The (11-20) surface of CdZnSe2 [R3m] (8.3 Å film) was studied in AM05, where its calculated minimum direct band gap equals 1.874 eV. Measurements on bulk CdZnSe2 (alloy, F-43m) find a band gap of 2.1 eV (experimental value quoted from Adachi's 2009 compilation). Within PBE, LaPd2Pt3 [Cmmm] (remark: doubtful: it includes the strain energy of another functional's geometry) is found to have a ΔHf of -0.66 eV per atom. Within PBE, a neutral native nitrogen interstitial (Nᵢ) in wurtzite gallium nitride (36-atom cell) is found to have a net spin magnetic moment per cell of 1 μ_B and a maximum atom-resolved spin moment of 0.238 μ_B. Within PBEsol, the (101̄0) trigonal ZrTi₂N₃ surface [No. 164] (10.6 Å film) is found to have a mean density of states in a window of roughly ±0.2 eV centred on EF of 0.486 states/eV per atom. A neutral hydrogen interstitial (Hᵢ) in CuPt-ordered Ga₂AsSb [No. 160] (28-atom cell) was studied in PBE, where its mean density of states in a window of roughly ±0.4 eV centred on EF equals 0.114 states/eV per atom. monoclinic Ag₂In₂SeS₃ [No. 5] was studied in PBE, where its mean atomic volume equals 26.1 Å³/atom. Within PW91, the (10-10) surface of delta′-NbN [P63/mmc] (10.3 Å film) is found to have a calculated energy band gap of 0.00 eV. In experiments on bulk NbN (Fm-3m), the band gap is 0 eV (a metal, no gap). the (001) monoclinic NaBiO₂ surface [No. 15] (4.8 Å film) was studied in HSE06@PBE, where its electron affinity (EA) equals 2.19 eV. Within PBE, magnesium-site sodium (NaMg) in monoclinic Mg₂GaAl₃O₈ [No. 12] (1 in 4) is found to have a unit-cell parameter a of 10.09 angstrom, a unit-cell parameter b of 5.722 angstrom, a lattice parameter c of 5.915 angstrom, a mean dopant-site bond length (CN = 6) of 2.180 angstrom and a change in average atomic volume of 1.652 %. A neutral Y-on-Lu antisite in YLuB4C4 [P4/m] (40-atom cell) was studied in rev-vdW-DF2, where its mean density of states in a window of roughly ±0.4 eV centred on EF equals 0.166 states/eV per atom. the (112̄0) trigonal MgZn₂S₃ surface [No. 156] (5.8 Å film) was studied in PBEsol, where its ionization energy equals 6.02 eV. Within PBEsol, Sb4Se3Te3 [C2/m] is found to have a ΔHf of -0.19 eV per atom. the (112̄0) hexagonal ScCu₂N₂I surface [No. 187] (4.8 Å film) was studied in LDA, where its mean density of states in a window of roughly ±0.2 eV centred on EF equals 0.823 states/eV per atom. orthorhombic LuGaB₄ [No. 65] was studied in LDA (remark: doubtful: it includes the strain energy of another functional's geometry), where its ΔHf equals -0.31 eV per atom. A neutral calcium monovacancy (VCa) in scheelite-type calcium selenate (24-atom cell) was studied in LDA, where its net spin magnetic moment per cell equals 2 μ_B and its maximum atom-resolved spin moment equals 0.281 μ_B. Within PET-OMat-S+D3(BJ) (machine-learned potential), gallium-site indium (InGa) (site 2 of 5) in trigonal Ga₅AlAs₆ [No. 156] (1 in 15) is found to have a substitution energy E_sub of 0.37 eV.